Calculations on Pd2AgCu3 (P4/mmm) with MACE-MPA-0 (machine-learned potential) yield an energy of formation of -0.06 eV/atom.

Calculations on pseudobrookite-type Sc2TiO5 with r2SCAN meta-GGA yield a longest distance from Sc to its first shell of neighbours of 2.244 Å.

With DFT-LDA, we obtain for RuN4 (P-1) a density of states within about 0.2 eV of the Fermi level of 0.341 states/eV per atom.

Calculations on Ti2Fe3Al (P4/mmm) with DFT (PBEsol) (remark: doubtful: the average over energy may be far from the value at the Fermi level itself, and can even change the other way) yield a density of states within about 0.2 eV of the Fermi level of 0.933 states/eV per atom.

With HSE06 hybrid DFT, we obtain for Ga4P3As (I-42m) a density of 4.434 g/cm³, a mean distance to the nearest neighbour of 2.374 Å, a lattice constant a of 5.510 Å, a lattice constant c of 11.02 Å and a mean distance from the As site to its 4 nearest neighbours of 2.437 Å.

With DFT (PBEsol), we obtain for Ti2Ag2CoCuAl2 (P-4m2) (remark: without LO-TO splitting) a top optical phonon of 302 cm-1.

Calculations on YHg2Ga2 (I4/mmm) (same cell size and shape as YZn2Ga2) with r2SCAN meta-GGA yield a mean distance to the nearest neighbour of 2.626 Å and a mean distance from the Hg site to its 5 nearest neighbours of 2.500 Å.

Calculations on In3Al2N4Sb (R3m) with SevenNet-l3i5 (machine-learned potential) yield an elastic constant C44 of 24.12 GPa, a Poisson's ratio (Hill average) of 0.345, a longitudinal speed of sound in a polycrystal of 4.803 km/s, a transverse speed of sound in a polycrystal of 2.335 km/s and an elastic Debye temperature of 305.3 K.

Calculations on HgCdSeTe (Pmn21) with r2SCAN meta-GGA yield a volume of 32.1 Å³/atom.

Calculations on NaCdPS4 (I-4) with HSE06 hybrid DFT yield a lattice constant a of 6.410 Å, a lattice constant c of 9.196 Å, a density of 2.590 g/cm³ and a mean distance to the nearest neighbour of 2.214 Å.

With AM05, we obtain for YFe4Cu3O12 (Im-3) (ferromagnetic alignment) (remark: doubtful) a volume of 9.1 Å³/atom. Experiment gives YFe4Cu3O12 (Im-3) a volume of 9.76 Å³/atom (300 K, diffraction).

With r2SCAN meta-GGA, we obtain for thallium lead iodide (TlPbI3) (Cmcm) ((001) biaxial strain, ε = +1.2%) an energy relative to the unstrained cell of 1.101 meV/atom and a mean in-plane stress, positive in tension of 0.352 GPa.

Calculations on WMo3S6Se2 (Imm2) (at 0.5 gigapascals) with HSE06 hybrid DFT yield a calculated band gap of 1.16 eV.

Calculations on Sn6SSeTe4 (P-3m1) with LC-ωPBE (remark: doubtful: the run may have ended in a false, metastable or unconverged electronic or spin state) yield a calculated band gap of 0.79 eV.

Calculations on SrPd3Au2 (P6/mmm) with DFT (PBEsol) (remark: doubtful: two programs disagree under PBEsol) yield a refractive index at 193 nm of 1.160.

Calculations on HoSb2O4I (P4/mmm) with DFT (PBEsol) yield an energy of formation of -2.02 eV/atom.

Calculations on HfTi2Pt4Sb4 (Ama2) with AM05 yield a calculated band gap of 0.73 eV.

Calculations on MgInSnSb (P4mm) (uniaxial strain ε = +1.5% along [001]) with PET-MAD-S 1.6 (machine-learned potential) yield an energy relative to the unstrained cell of 0.108 meV/atom and a uniaxial stress, positive in tension of 0.126 GPa.

Calculations on Ge2N2O (Cmc2_1) (uniaxial strain ε = -2% along [010]) with DFT (PBEsol) yield a static permittivity of 7.6.

Calculations on LaTiO3 (P3m1) (on the lattice of LaScO3) with DFT (PBEsol) yield a net moment of 0.20 μB/atom. Measurements on unstrained LaTiO3 (phase not stated) find a saturation moment per atom of 0.0014 μB (4.2 K, weak ferromagnet).

With r2SCAN meta-GGA, we obtain for Fe-langasite Sr3Fe3Si2NbO14 (uud state) (remark: doubtful: differences from other cells or methods may come from unequal k-meshes, smearings or other settings) a largest spin moment on one atom of 3.719 μB. Experimentally, Sr3Fe3Si2NbO14 (P321) has an ordered moment of 3.87 μB (for Fe, 1.8 K, neutron powder diffraction).

Calculations on C20H12N4NiS8 (P-1) with HISS yield a net moment of 0.04 μB/atom.

Calculations on Co2AgCu (P4mm) with DFT-LDA yield an orbital moment of the most magnetic element of 0.057 μB.

Calculations on Ba2PdAu3Ga4 (P-4m2) with r2SCAN+SOC yield a density of states within about 0.2 eV of the Fermi level of 0.482 states/eV per atom.